DFT results

UNa2O4 (Cmmm) by HSE -> calculated minimum direct energy gap 4.02 eV, calculated band gap with SOC 3.65 eV, calculated lowest direct bandgap including spin-orbit interaction 3.65 eV
trigonal Cr2S3 by HSE -> calculated minimum direct energy gap 1.38 eV [experimental value: Cr2S3 (R-3): band gap 0.98 eV (powder, UV-Vis absorption)]
MoSc2MgO6 (P1) by HSE -> calculated minimum direct energy gap 2.02 eV
C16H14Cl2CuN4S2 (P21/c) by HSE -> calculated minimum direct energy gap 3.14 eV
antifluorite K2Se (Fm-3m) by HSE -> calculated minimum direct energy gap 3.20 eV, calculated band gap with SOC 2.97 eV
HfCs2S3 (Cmcm) by HSE -> calculated minimum direct energy gap 2.93 eV, calculated band gap with SOC 2.92 eV, calculated lowest direct bandgap including spin-orbit interaction 2.92 eV
NaPuVBr6 (P-31c) by HSE -> calculated minimum direct energy gap 2.72 eV
LaBa2SbO6 (C2/m) by HSE -> calculated minimum direct energy gap 5.83 eV, calculated band gap with SOC 5.81 eV, calculated lowest direct bandgap including spin-orbit interaction 5.83 eV
IrLi4O5 (I4/m) by r²SCAN -> calculated minimum direct energy gap 0.64 eV, calculated band gap with SOC 0.45 eV
Ag2BiGaS4 (Pmn21) by HSE -> calculated minimum direct energy gap 2.19 eV, calculated band gap with SOC 1.63 eV, calculated lowest direct bandgap including spin-orbit interaction 1.82 eV
C14H19NO4 (P-1) by HSE -> calculated minimum direct energy gap 4.66 eV, calculated band gap with SOC 4.62 eV
LiNiBr4 (P21/c) by HSE -> calculated minimum direct energy gap 0.69 eV
VNa6H8 (Fm-3m) by HSE -> calculated minimum direct energy gap 3.29 eV
Na2SrZn2S4 (C2/m) by HSE -> calculated minimum direct energy gap 3.33 eV, calculated band gap with SOC 3.31 eV
brannerite-type CdV2O6 (C2/m) by HSE -> calculated minimum direct energy gap 3.74 eV, calculated band gap with SOC 3.68 eV
CrO2 (C2/m) by HSE -> calculated minimum direct energy gap 0.81 eV